Simulation summary

According to PBEsol, MgV3Fe8 (R3m) (remark: doubtful) has a net magnetic moment μ of 0.63 μB/atom.
According to PBEsol, ZrLu3As4 (Cmmm) has a theoretical band-gap energy of 0.00 eV.
According to r²SCAN, Zr2Hf2N3 (R3m) (under uniaxial strain of -1.6% in the [0001] direction) has an electronic density of states near the Fermi level (within about 0.2 eV) of 0.627 states/eV per atom, an energy difference ΔE with respect to the unstrained lattice of 3.641 meV per atom and a uniaxial stress σ (positive in tension) of -5.405 GPa.
According to PBEsol+SOC, LuCoAl2 (Cmcm) has an electronic density of states near the Fermi level (within about 0.2 eV) of 0.668 states/eV per atom.
At the PBEsol level, Ba4TeSI2 (Cmmm) shows an average volume per atom of 38.1 Å³/atom.
At the HSE06 level, InAl3As2P2 (P3m1) shows a unit-cell edge length a of 4.008 Å, a length of lattice vector c of 13.17 Å, a mass density of 3.693 g/cc, a mean nearest-neighbour (NN) spacing of 2.420 Å, a shortest P–X distance (X in the first shell) of 2.367 Å and a maximum distance from P to its first-shell neighbors of 2.502 Å.
At the r²SCAN level, Mo3Nb3SiGe (R3) shows an elastic constant C33 of 363.1 GPa, an elastic constant C44 of 130.3 GPa, a Poisson's ratio νH in the Hill approximation of 0.271, an isotropic aggregate VP of 6.592 km/s, a transverse sound velocity vt of the polycrystalline aggregate of 3.693 km/s and a Debye temperature from elastic constants of 488.5 K.
According to r²SCAN, AlMn4 (I4/m) has an average volume per atom of 11.0 Å³/atom.
At the PET-MAD-S 1.6+D3(BJ) (machine-learned potential) level, β-InSe (remark: without LO-TO splitting) shows a highest-frequency Γ mode without LO–TO splitting of 233 cm⁻¹. When it is measured, the highest zone-centre phonon is 227 cm⁻¹ (micro-Raman at room temperature).
At the MACE-MPA-0 (machine-learned potential) level, In12C2P3N (P1) (+2.4% (001) biaxial strain) shows an energy difference ΔE with respect to the unstrained lattice of 3.835 meV per atom and a ⟨σ∥⟩ (tension positive) of 1.149 GPa.
At the SevenNet-l3i5 (machine-learned potential) level, In2ScTe4 (Imma) shows an enthalpy of formation of -0.62 eV per atom.
According to LDA, Ni4La2GeSb3 (P-4m2) (remark: doubtful: it includes the strain energy of another functional's geometry) has an enthalpy of formation of -0.73 eV per atom.
According to PBEsol, perovskite TiCdO3 (Pnma) (under uniaxial strain of +1.6% in the [001] direction) has a strong optical absorption onset E_onset at 10 μm⁻¹ of 2.558 eV, a 589 nm reflectivity of 27.01 %, a 589 nm refractive index of 3.164, an extinction coefficient κ (λ = 589 nm) of 0.001, a 193 nm refractive index of 1.963 and an extinction coefficient κ (λ = 193 nm) of 1.238.
At the HSE06 level, Bi2La8Te4SeS (C2/m) shows an electronic density of states near the Fermi level (within about 0.4 eV) of 0.402 states/eV per atom.
At the rVV10 level, C6H8N2O2 (P21/c) (remark: without LO-TO splitting) shows a highest-frequency Γ mode without LO–TO splitting of 3104 cm⁻¹.
At the r²SCAN level, Cd2KF5 (Immm) shows an electron effective mass m* of 0.49 mₑ.